Computed values

Compound, Space group, Case, Method, Calculated direct band gap [eV], measured
cubic double perovskite Cs2AgInBr6, -, -, GGA-PBE, 0.151, "optical gap 2.36 eV (powder, diffuse reflectance)"
ordered Al0.5Ga0.5BN2, No. 38, +1% uniaxial strain parallel to [001], HSE06@PBE, 4.609, -
CuInI3Br, No. 8, -, PBE+D3(BJ), 0.410, -
GaAlS3, No. 148, -, GGA-PBE, 1.538, -
ordered BaHf0.5Zr0.5O3, No. 123, fixed Pb2HfZrO6 cell, HSE06@PBE, 5.199, -
CuInO2, P63/mmc, -, HSE06 hybrid DFT, 2.888, -
Se2S, No. 5, -1% biaxial strain parallel to (001), HSE06@PBE, 1.583, -
w-BN, -, -2% biaxial strain parallel to (10-10), HSE06@PBE, 9.741, "BN (hexagonal layered, P63/mmc): smallest direct gap 6.36 eV (film, 300 K, photocurrent excitation spectroscopy)"
ordered Ga0.5Al1.5O3, No. 146, +1.5% biaxial strain parallel to (0001), GGA-PBE, 4.890, "Ga0.5Al1.5O3 (alloy, R-3c): band gap 7.88 eV (film, XPS energy-loss onset)"
Sn3S2Se4, No. 146, under an applied pressure of 0.5 GPa, LDA (VWN), 0.717, -
paraelectric LiNbO3, R-3c, at 12 GPa, HSE06@PBE, 4.760, "LiNbO3 (R3c) at ambient pressure: smallest direct gap 3.8 eV (single crystal, optical absorption)"
CsAu3AsCl, No. 156, -, HSE06@PBE, 1.266, -